Calculated properties

Calculations on a nanosheet of Mn₂PbBr₆ (C2/m, #12) (N = 2 layers) with r2SCAN+rVV10 yield a conduction-band effective mass of 1.42 mₑ.
Calculations on the (1 0 1) face of ZnCu₂Br₄ (I4̄2m, #121) (slab thickness = 14.9 Å) with EV93 yield a calculated minimum direct energy gap of 1.794 eV.
Calculations on a neutral Ti antisite on the vanadium site (site 2 of 2) in V₂TaTiO₆ (R3, #146) (40-atom host supercell, chemical potentials taken from the elemental phases) with mBEEF (remark: doubtful: it includes the strain energy of another functional's geometry) yield a ΔE_f of -0.70 eV.
Calculations on HgPdCs₂Cl₆ (I4/mmm, #139) with HSE03 yield a calculated band gap of 2.63 eV.
Calculations on the (0 1 0) face of InSc₂Y₃N₆ (Cmmm, #65) (slab thickness = 21.3 Å) with HSEsol yield a calculated minimum direct energy gap of 1.298 eV.
With optB88-vdW, we obtain for W2S3Se (P2/m) a heat of formation of -0.99 eV atom⁻¹.
With PBEsol, we obtain for Mo substituting for vanadium in VMgO₃ (Cmcm, #63) (1/6 substitution) a total spin magnetic moment of the cell of 5 μB and a largest local magnetic moment (spin contribution) of 0.761 μB.
Calculations on the (1 1 0) face of WNbO₄ (I4₁md, #109) (slab thickness = 9.8 Å) with PBEsol yield an E_vac − E_F of 4.99 eV.
Calculations on the (1 0 1) face of PdRuTi₄ (P4/mmm, #123) (slab thickness = 11.7 Å) with WC yield an E_vac − E_F of 2.87 eV.
Calculations on a nanosheet of W₂NbS₃Te₃ (Cm, #8) (N = 3 layers) with rVV10 yield an average DOS within approximately ±0.2 eV of the Fermi level of 0.442 states/eV per atom.
In experiments on undoped LaNbO4 (monoclinic fergusonite, C2/c), the band gap is 4.35 eV (powder, UV-vis diffuse reflectance). Calculations on Ta substituting for La in fergusonite lanthanum orthoniobate (C2/c, #15) (1/4 substitution) with DD-RSH-CAM yield a calculated largest spacing between adjacent energy levels near the Fermi level of 3.028 eV, a calculated ε(lowest unoccupied) − ε(highest occupied) of 2.210 eV, a total spin magnetic moment of the cell of 2 μB and a largest local magnetic moment (spin contribution) of 0.565 μB.
Calculations on the (0 0 1) face of IrK₂Cl₂Br₄ (C2/m, #12) (slab thickness = 5.8 Å) with TASK yield an E_vac − E_F of 6.00 eV.